{"formula": "MnTiF6", "sg": "Fm-3m", "case": "+2% uniaxial strain along [111], other dimensions held", "xc": "r²SCAN", "remark": "without LO-TO splitting", "ω_max(Γ) [1/cm]": 626}
{"formula": "Ba₂AlO₃Cl", "sg": "#129", "xc": "r²SCAN", "remark": "without LO-TO splitting", "ω_max(Γ) [1/cm]": 712}
{"formula": "cadmium monoxide", "sg": "#186", "measured": "CdO (rocksalt, Fm-3m): highest zone-centre phonon = 262 cm⁻¹ (infrared measurements)", "xc": "GGA-PBEsol", "remark": "without LO-TO splitting", "ω_max(Γ) [1/cm]": 457}
{"formula": "LaZn₂Ge₂", "sg": "#164", "xc": "MACE-MPA-0 (machine-learned potential)", "remark": "without LO-TO splitting", "ω_max(Γ) [1/cm]": 155}
{"formula": "InGa4P2As3", "sg": "R3m", "case": "at 2 GPa", "xc": "GGA-PBEsol", "remark": "without LO-TO splitting", "ω_max(Γ) [1/cm]": 378}
{"formula": "FrScTe₂", "sg": "#194", "xc": "GGA-PBEsol", "remark": "without LO-TO splitting", "ω_max(Γ) [1/cm]": 239}
{"formula": "K2HfH6", "sg": "P-62m", "xc": "GGA-PBEsol", "remark": "without LO-TO splitting", "ω_max(Γ) [1/cm]": 1406}
{"formula": "GaAl7N8", "sg": "P3m1", "xc": "r²SCAN", "remark": "without LO-TO splitting", "ω_max(Γ) [1/cm]": 884}
{"formula": "ZnAlBiTe", "sg": "#160", "xc": "r²SCAN", "remark": "without LO-TO splitting", "ω_max(Γ) [1/cm]": 303}
{"formula": "Sr6AuN", "sg": "C2/m", "xc": "r²SCAN", "remark": "without LO-TO splitting", "ω_max(Γ) [1/cm]": 270}
{"formula": "AgZn₂InSe₄", "sg": "#121", "case": "(001) in-plane biaxial strain of -4.5%", "xc": "GGA-PBEsol", "remark": "without LO-TO splitting", "ω_max(Γ) [1/cm]": 227}
{"formula": "Mg4AuIn", "sg": "I422", "xc": "PET-OMat-S (machine-learned potential)", "remark": "without LO-TO splitting", "ω_max(Γ) [1/cm]": 245}
{"formula": "NiAs-type baria", "sg": "#194", "case": "[11̄00] axis strained uniaxially by +1.2%", "measured": "unstrained BaO (Fm-3m): highest zone-centre phonon = 146 cm⁻¹ (infrared TO mode)", "xc": "B3LYP", "remark": "without LO-TO splitting", "ω_max(Γ) [1/cm]": 424}
{"formula": "Au₂AgZn", "sg": "#123", "xc": "LDA", "remark": "without LO-TO splitting", "ω_max(Γ) [1/cm]": 187}
{"formula": "TaPd2Al", "sg": "P4/mmm", "case": "+2% biaxial strain in the (001) plane", "xc": "GGA-PBEsol", "remark": "without LO-TO splitting", "ω_max(Γ) [1/cm]": 291}
{"formula": "WMoPtAl", "sg": "F-43m", "xc": "r²SCAN", "remark": "without LO-TO splitting", "ω_max(Γ) [1/cm]": 295}
{"formula": "WTiMo₂Te₈", "sg": "#25", "case": "1.5 GPa", "xc": "r2SCAN+rVV10", "remark": "without LO-TO splitting", "ω_max(Γ) [1/cm]": 292}
{"formula": "GdCuMnGe₂", "sg": "#119", "case": "(100) in-plane biaxial strain of -3.6%", "xc": "HSE", "remark": "without LO-TO splitting", "ω_max(Γ) [1/cm]": 281}
{"formula": "In₂Ga₃As₂Sb₃", "sg": "#160", "case": "(101̄0) in-plane biaxial strain of -1%", "xc": "GGA-PBEsol", "remark": "without LO-TO splitting", "ω_max(Γ) [1/cm]": 250}
{"formula": "RhPt₅", "sg": "#65", "case": "(010) in-plane biaxial strain of +1.5%", "xc": "GGA-PBEsol", "remark": "without LO-TO splitting", "ω_max(Γ) [1/cm]": 197}
{"formula": "vanadium(V) sulfide", "sg": "#11", "case": "(001) in-plane biaxial strain of -0.5%", "xc": "rVV10", "remark": "without LO-TO splitting", "ω_max(Γ) [1/cm]": 532}
{"formula": "Sn₃GeSi₁₀", "sg": "#160", "xc": "MACE-MPA-0 (machine-learned potential)", "remark": "without LO-TO splitting", "ω_max(Γ) [1/cm]": 415}
{"formula": "Ti₂Si₃C₅", "sg": "#160", "xc": "PET-OMAD-S (machine-learned potential)", "remark": "without LO-TO splitting", "ω_max(Γ) [1/cm]": 828}
{"formula": "FePt₂Hg", "sg": "#123", "case": "in the FePt₂Zn lattice", "xc": "GGA-PBEsol", "remark": "without LO-TO splitting", "ω_max(Γ) [1/cm]": 316}